crystal, symmetry, system, functional, remark, result, observed
hexagonal Sm3FeAlS7, P6_3, -, DFT (r2SCAN), 4f moments left out, net magnetic moment 0.00 μB per atom, -
orthorhombic Sr2Mn2O5, Pbam, transition: Néel, "HSE06 fit to orders, Monte Carlo", -, Néel temperature by the fit to orders in HSE06 306 K, "Néel temperature 375 K (by neutron diffraction, on a powder)"
FeB-type titanium monoboride, -, -, DFT (r2SCAN), -, net magnetic moment 0.00 μB per atom, -
monoclinic SrCoRuO5, P2_1/c, -, DFT (r2SCAN), -, density 5.58 g/cm³; energy above competing phases 60 meV/atom; cohesive energy 5.10 eV/atom, -
trigonal chromium(III) telluride, P-31c, -, DFT (r2SCAN), -, calculated band gap 0.00 eV, -
monoclinic Cu2CdSiSeS3, Cm, -, hybrid DFT (HSE06), -, calculated least direct gap 2.09 eV, -
monoclinic Tl3S2, Pm, (11-2) slab, r2SCAN+rVV10, -, surface energy 0.36 J/m², -
hexagonal Sr3CrN3, P6_3/m, "(10-11) slab, no spin", DFT (r2SCAN), -, work function 2.52 eV, -
orthorhombic sodium peroxide, Immm, -, DFT (r2SCAN), -, formation energy -1.19 eV per atom, Na2O2 (P-62m): formation enthalpy -510.9 kJ/mol (298 K)
tetragonal SnVO4, I4_1md, start: HSE06, spin-polarised G0W0 from HSE06 (with r2SCAN+U's spin-orbit coupling added), -, band gap by G0W0 from HSE06 with spin-orbit coupling 2.82 eV; splitting of the conduction edge between the spins by G0W0 from HSE06 with spin-orbit coupling 0.00 eV; margin from the conduction edge up to the lowest empty d level by G0W0 from HSE06 with spin-orbit coupling 0.00 eV, -
monoclinic FeCo3B4, Pm, -, DFT (r2SCAN), -, shear modulus 157 GPa; Young's modulus 400 GPa, -
trigonal BaMg2RhH8, P-3m1, (11-20) slab, DFT (r2SCAN), -, work function 3.20 eV, -